DFT results

- gallium bismuth antimonide (Ga<sub>4</sub>Bi<sub>3</sub>Sb) (I4mm, no. 107): MS-B86bl E<sub>form</sub> 0.05 eV per atom
- titanium selenide (Ti<sub>5</sub>Se<sub>4</sub>) (I4/m, no. 87): PBEsol E<sub>form</sub> -1.15 eV per atom
- La<sub>4</sub>PSTe<sub>2</sub> (P2/m, no. 10): MACE-MPA-0 (machine-learned potential) E<sub>form</sub> -1.80 eV per atom
- platinum nickel palladium telluride (Pt<sub>2</sub>NiPdTe<sub>8</sub>) (P-1, no. 2): MACE-MPA-0 (machine-learned potential) (remark: doubtful: it includes the strain energy of another functional's geometry) E<sub>form</sub> -0.37 eV per atom
- MoAu5 (Cmmm): BEEF-vdW (remark: not the ground state) E<sub>form</sub> 0.27 eV per atom
- neptunium fluoride (NpF<sub>3</sub>) (P6<sub>3</sub>/m, no. 176): r2SCAN E<sub>form</sub> -4.11 eV per atom
- Ti2FeCo (P4/mmm): mBEEF (remark: doubtful) E<sub>form</sub> -0.47 eV per atom
- IrSbSe (P2<sub>1</sub>/c, no. 14): PBEsol E<sub>form</sub> -0.46 eV per atom
- C<sub>2</sub>Cr<sub>3</sub>N<sub>4</sub>Ta<sub>3</sub> (P3m1, no. 156): HSE06 (remark: doubtful: it includes the strain energy of another functional's geometry) E<sub>form</sub> -0.53 eV per atom
- CN<sub>2</sub>Na<sub>2</sub> (C2/m, no. 12): PET-OMat-S+D3(BJ) (machine-learned potential) E<sub>form</sub> -0.61 eV per atom
- indium aluminum arsenide (In<sub>3</sub>Al<sub>2</sub>As<sub>5</sub>) (R3m, no. 160): r2SCAN E<sub>form</sub> -0.46 eV per atom
- Sc3InSe3S3 (R3): LDA (remark: doubtful: it includes the strain energy of another functional's geometry) E<sub>form</sub> -1.50 eV per atom
- zirconium titanium silicide (ZrTiSi) (I4/mmm, no. 139): TM E<sub>form</sub> -0.87 eV per atom
- hafnium sulfide (Hf<sub>4</sub>S) (Pm-3m, no. 221): HSE06 (remark: doubtful: it includes the strain energy of another functional's geometry) E<sub>form</sub> -0.48 eV per atom
- moncheite (PtTe<sub>2</sub>): SCAN (remark: doubtful: it includes the strain energy of another functional's geometry) E<sub>form</sub> -0.53 eV per atom [measured: formation enthalpy = -81 kJ/mol (powder, 298.15 K, calorimetry)]
- rubidium thallium fluoride (RbTlF<sub>2</sub>) (Amm2, no. 38): PBEsol E<sub>form</sub> -2.14 eV per atom
- lead zinc sulfide (PbZn<sub>2</sub>S<sub>3</sub>) (P3m1, no. 156): MACE-MPA-0 (machine-learned potential) E<sub>form</sub> -0.60 eV per atom
- zinc hafnium oxide (ZnHfO<sub>3</sub>) (R-3, no. 148): PBEsol E<sub>form</sub> -2.69 eV per atom
- iridium antimonide (IrSb) (Fm-3m, no. 225): LDA E<sub>form</sub> 0.22 eV per atom
- Pt-Ni-Cu-Al compound PtNi<sub>2</sub>Cu<sub>2</sub>Al<sub>5</sub> (P4mm, no. 99): HSE06 E<sub>form</sub> -0.59 eV per atom
- InAl3BAs5 (Cm): SCAN (remark: doubtful: it includes the strain energy of another functional's geometry) E<sub>form</sub> -0.33 eV per atom
- CsIF6 (R-3m): HSE06 (remark: doubtful: it includes the strain energy of another functional's geometry) E<sub>form</sub> -1.93 eV per atom
- Mn-Fe-Ga compound MnFe<sub>2</sub>Ga (P4/mmm, no. 123): PBEsol E<sub>form</sub> -0.09 eV per atom
- W-Ir-Rh-Al compound W<sub>4</sub>IrRhAl<sub>6</sub> (P-3m1, no. 164): PBEsol E<sub>form</sub> -0.30 eV per atom